Calculated properties

* triniobium aluminide in Immm: r²SCAN formation energy -0.15 eV/atom; vs measured: Nb3Al (Pm-3n): formation enthalpy -77 kJ/mol, or -0.2 eV/atom (powder, 298 K, Knudsen effusion vapour pressure)
* TiRhAl₂ in P3m1: PET-MAD-S 1.6 (machine-learned potential) formation energy -0.42 eV/atom
* TiW3Al2C2 in P3m1: r²SCAN formation energy -0.27 eV/atom
* TiTaAg₂ in P6̄m2: PET-OMAD-S (machine-learned potential) formation energy 0.18 eV/atom